compound & space group & system & functional & result & lab value \\
\hline
Mg2FeH6 & Fm-3m, no. 225 & - & r2SCAN & bulk modulus B0 85 GPa & bulk modulus = 75.4 GPa (powder, high-pressure synchrotron X-ray diffraction) \\
VCr2CoAs3 & C2/m, no. 12 & - & r²SCAN+rVV10 & V/N 15.2 Å3/atom & - \\
cubic perovskite SrCoO3(221) & Pm-3m, no. 221 & - & r2SCAN & surface energy per unit area 1.01 J/m² & - \\
Fe11Co2Pt3 & Pm-3m, no. 221 & double counting: fixed, bands: r2scan, kelvin: 600 & r²SCAN+DMFT at 600 K with a fixed double counting & magnetic-ion character at the poorer band edge in DMFT, set to 0 if gapless or if a wide band determines the gap 0.00 %; mean persistent Fe moment (DMFT) 2.30 μ_B & - \\
La3ScS6 & Pmc21, no. 26 & no spin & r²SCAN+rVV10 & calculated lowest direct bandgap 0.70 eV & - \\
InGe14Sb & F-43m, no. 216 & - & r2SCAN & net magnetization 0.00 μB/atom & - \\
Mn2Rh12P7 & P-6, no. 174 & - & r2SCAN & net magnetization 0.47 μB/atom & - \\
Sr2Y2Se5 & Pnnm, no. 58 & - & r²SCAN+rVV10 & V/N 28.2 Å3/atom & - \\
Sn3Ge5 & Ama2, no. 40 & - & r2SCAN & V/N 27.2 Å3/atom & - \\
La2AlWN5 & Ima2, no. 46 & - & r²SCAN+rVV10 & calculated lowest direct bandgap 1.24 eV & - \\
Cr6Pt & C2/m, no. 12 & - & r2SCAN & formation energy -0.06 eV/atom & - \\
YFe2OsB2 & P6422, no. 181 & - & r2SCAN & V/N 12.3 Å3/atom & - \\
Nb3V2Ge & P42/mmc, no. 131 & - & r2SCAN & ρ_calc 7.81 g/cm3; energy above the lowest-energy combination of other phases 98 meV atom⁻¹; cohesive energy Ec 5.61 eV/atom; DOS at the Fermi level 1.07 per eV per atom & - \\
Ag5SbPON & P1, no. 1 & - & r²SCAN+rVV10 & V/N 16.7 Å3/atom & - \\
Sr2AlSbO5 & Pc, no. 7 & - & r2SCAN & ρ_calc 4.66 g/cm3; energy above the lowest-energy combination of other phases 35 meV atom⁻¹; cohesive energy Ec 5.41 eV/atom & - \\
NiInGe & P4/mbm, no. 127 & - & r2SCAN & formation energy -0.07 eV/atom & - \\
Cu2ScAlO4 & Pbcn, no. 60 & - & r2SCAN & net magnetization 0.00 μB/atom & - \\
SnNbSe4 & P312, no. 149 & - & r²SCAN+rVV10 & ρ_calc 5.72 g/cm3; energy above the lowest-energy combination of other phases 29 meV atom⁻¹; cohesive energy Ec 4.20 eV/atom; DOS at the Fermi level 0.11 per eV per atom & - \\
Ag3CdFe3F14 & R-3m, no. 166 & - & r2SCAN & V/N 14.7 Å3/atom & - \\
Mn3Pd & P-4m2 & (100) surface & r2SCAN & surface energy per unit area 1.67 J/m² & - \\
Bi4Te5 & C2/m & - & r²SCAN+rVV10 & ρ_calc 7.78 g/cm3; energy above the lowest-energy combination of other phases 37 meV atom⁻¹; cohesive energy Ec 2.74 eV/atom; DOS at the Fermi level 0.02 per eV per atom & - \\
BaVC & P4/nmm, no. 129 & - & r2SCAN & ρ_calc 4.17 g/cm3; energy above the lowest-energy combination of other phases 110 meV atom⁻¹; cohesive energy Ec 5.08 eV/atom; DOS at the Fermi level 0.34 per eV per atom & - \\
NaCoMn2S4 & Pmn21, no. 31 & - & r2SCAN & V/N 21.6 Å3/atom & - \\
CTeO5 & P-1, no. 2 & - & r²SCAN+rVV10 & V/N 14.5 Å3/atom & - \\